Computed values

compound  space group  theory  result  lab value
Ba₂SrAu₂  P4/mbm, no. 127  r2SCAN  electrons per atom (filled shells, Ba 5p) 6.0; band centre from the Fermi level (filled shells, Ba 5p) -14.34 eV; electrons per atom (filled shells, Au 5d) 9.9; band centre from the Fermi level (filled shells, Au 5d) -4.63 eV  -
Ni₄Rh₃B₄  Immm, no. 71  r2SCAN  elastic constant (C11) 393 GPa; elastic constant (C12) 202 GPa; elastic constant (C13) 236 GPa; elastic constant (C22) 394 GPa; elastic constant (C23) 231 GPa; elastic constant (C33) 407 GPa  -
MnCoPtZn  F-43m, no. 216  r2SCAN  electrons per atom (filled shells, Mn 3d) 5.6; band centre from the Fermi level (filled shells, Mn 3d) -2.99 eV; electrons per atom (filled shells, Co 3d) 7.9; band centre from the Fermi level (filled shells, Co 3d) -2.16 eV; electrons per atom (filled shells, Pt 5d) 9.2; band centre from the Fermi level (filled shells, Pt 5d) -3.93 eV  -
PdAg₆Au₅  C2/m, no. 12  r2SCAN  resistivity times mean free path along worst axis 11.8 ×10⁻¹⁶ Ω m²  -
RhPdBi  P4/nmm, no. 129  r2SCAN  plasma frequency 3.15 eV; rms Fermi velocity 5.17 ×10⁵ m/s; resistivity times mean free path 28.1 ×10⁻¹⁶ Ω m²; lowest plasma frequency 2.22 eV; highest plasma frequency 3.52 eV; resistivity times mean free path along best axis 23.4 ×10⁻¹⁶ Ω m²  -
La₃MgIn₂  P4/mmm, no. 123  r2SCAN  electrons per atom (filled shells, La 5d) 2.3; band centre from the Fermi level (filled shells, La 5d) -1.39 eV; electrons per atom (filled shells, La 4f) 0.1; band centre from the Fermi level (filled shells, La 4f) -0.77 eV; electrons per atom (filled shells, In 5s) 1.2; band centre from the Fermi level (filled shells, In 5s) -5.29 eV  -
HfTi2Al3  Cmmm  r2SCAN  states at the Fermi level 0.61 per eV per atom  -
Y₇Ni₂S₂  Imm2, no. 44  r2SCAN  volume 23.8 Å³ per atom  -
RbLiCu₂Cl₄  I222, no. 23  r2SCAN+rVV10  electrons per atom (filled shells, Rb 4p) 6.0; band centre from the valence band top (filled shells, Rb 4p) -10.64 eV; electrons per atom (filled shells, Cu 3d) 9.8; band centre from the valence band top (filled shells, Cu 3d) -1.36 eV; electrons per atom (filled shells, Cl 3p) 5.7; band centre from the valence band top (filled shells, Cl 3p) -4.01 eV  -
Sr₃Mn₂O₆  R-3c, no. 167  r2SCAN+U  gap slope with pressure 1.1 meV/GPa; calculated gap slope with log volume -0.13 eV; calculated least direct gap slope with log volume 3.81 eV; log moment slope with log volume 0.26; hydrostatic bulk modulus 121 GPa  -
Sr₂PtAl₃  P6₃/mmc, no. 194  r2SCAN  states at Fermi level with spin-orbit coupling 0.31 per eV per atom  -
SrFe₂P₄  I4/mmm, no. 139  r2SCAN  volume 16.6 Å³ per atom  -
Sr2Fe2Ge2C  C2/m  r2SCAN  states at the Fermi level per eV per atom of its element (Sr 4d) 0.24; states at the Fermi level per eV per atom of its element (Fe 3d) 0.94; states at the Fermi level per eV per atom of its element (Ge 4s) 0.021; states at the Fermi level per eV per atom of its element (Ge 4p) 0.38; states at the Fermi level per eV per atom of its element (C 2p) 0.14  -
Mg14ZrSn  Amm2  r2SCAN  width of hyperbolic range 0.00 eV; mean interband ε2 from 800 to 2500 nm 69  -
Ca₃NiPd  P2₁/m, no. 11  r2SCAN  mean Bader basin volume (Ca) 16.5 Å³; mean Bader basin volume (Ni) 28.1 Å³; mean Bader basin volume (Pd) 47.0 Å³  -
Pd8GeBi2  Immm  r2SCAN  interband ε2 (3 eV) 9.9; interband ε2 (5 eV) 7.3  -
La₂Zn₂Sn  Cmmm, no. 65  r2SCAN  width of hyperbolic range 0.00 eV; mean interband ε2 from 800 to 2500 nm 34  -
CsRb₂YF₆  C2/m, no. 12  r2SCAN  distance to the next valence band 0.00 eV  -
Tl2DyBiSe4  P2/m  r2SCAN+rVV10  distance to the next valence band 1.05 eV  -
Ba2Mg6PdGa  R-3m  r2SCAN  formation energy -0.26 eV per atom  -
ScAgZn₁₁  C2/m, no. 12  r2SCAN  unscreened plasma energy of free electrons 5.67 eV; least unscreened plasma energy over polarisations 5.13 eV; lowest plasmon 12.16 eV; plasmonic quality −ε1/ε2 at 633 nm 0.16; sunlight absorbed by an opaque piece 32 %; daylight through a 10 nm film 16 %  -
Y₂NbRu₂  Immm, no. 71  r2SCAN  reflectance (450 nm) 57 %; reflectance (550 nm) 55 %; reflectance (633 nm) 58 %; reflectance (650 nm) 58 %  -
KCu₇CdO₂(SeO₃)₂Cl₉  C2/m, no. 12  r2SCAN  volume 18.6 Å³ per atom  KCu7CdO2(SeO3)2Cl9 (P63/mmc): volume 18.51 Å³/atom (diffraction)
NiZnBi  P2₁/m, no. 11  r2SCAN  quadrupole coupling size (Zn) 30.0 MHz; highest NQR line (Zn) 9.00 MHz; field gradient Vzz (Bi) -22.9 ×10²¹ V/m²; field gradient's asymmetry (Bi) 0.86; quadrupole coupling size (Bi) 233 MHz; highest NQR line (Bi) 36.5 MHz  -